Simulation summary

formula	space group	case	theory	remark	mean atomic volume [Å3/atom]	observed
EuGaPb	P63/mmc	-	SevenNet-0 (machine-learned potential)	-	29.0	-
HfTiV2Pd12	I4/mmm	-	MACE-MPA-0 (machine-learned potential)	-	15.3	-
Cd₆S₅Te	#146	at 3 GPa	DFT (PBEsol)	-	25.0	-
Ir2Ga5	C2/c	-3% uniaxial strain along [010]	HSE06 hybrid DFT	-	15.9	-
Sc₂Fe₂Al	#71	-	r2SCAN meta-GGA	-	17.0	-
trigonal BaSi2	P-3m1	-	DFT (PBEsol)	-	24.4	volume 25.20 Å³/atom (diffraction)
Li₆PO₅F	#216	-	HSE06 hybrid DFT	-	10.2	-
Hf₃Zr₃PtSb₂	#189	+0.5% biaxial strain in the (11-20) plane	PET-OMat-S (machine-learned potential)	-	21.9	-
CsH₂PO₄	#43	-	MACE-MPA-0 (machine-learned potential)	-	15.7	CsH2PO4 (P21/m): volume 14.67 Å³/atom (diffraction)
K₄Li₂AlGaP₄	#23	+1.5% biaxial strain in the (001) plane	MACE-MPA-0+D3(BJ) (machine-learned potential)	-	22.5	-
C₁₂H₈AgN₅O₃	#5	at 1.5 GPa	r²SCAN+D3(BJ)	-	9.8	C12H8AgN5O3 (C2) at ambient pressure: volume 11.46 Å³/atom (293 K, diffraction)
Sn₃Si₃C₄Ge₂	#8	-	r2SCAN meta-GGA	-	16.5	-
Nb2AlGa	C2/c	-	r2SCAN meta-GGA	-	16.7	-
Ca₂NiPdO₆	#146	-	HSE06 hybrid DFT	-	11.8	-
Ga4SbN3	P63mc	-	DFT (PBEsol)	-	14.9	-
Mg4PtRh	Cmmm	-	r2SCAN meta-GGA	-	17.2	-
Ge6SSe4Te	P3m1	-	PET-OMat-S (machine-learned potential)	-	24.2	-
Nb₃VCo₂Si₄	#5	-	r2SCAN meta-GGA	-	13.7	-
MnFe6Al5	Cmmm	-1% biaxial strain in the (001) plane	MACE-MPA-0 (machine-learned potential)	-	11.7	-
Fe₃Si	#225	-	r2SCAN meta-GGA	-	11.1	volume 11.24 Å³/atom (diffraction)
HfTiVTe6	P3m1	-	r²SCAN+D3(BJ)	-	27.6	-
HgAlSbSe	#160	-	Hartree-Fock	-	30.5	-
Al₆PSb₅	#47	-	DFT (PBEsol)	-	20.6	-
B5N3As2	Cm	+1% biaxial strain in the (001) plane	MACE-MPA-0 (machine-learned potential)	doubtful: it relaxed to a cell whose proportions differ from the given one's by over 8%	8.9	-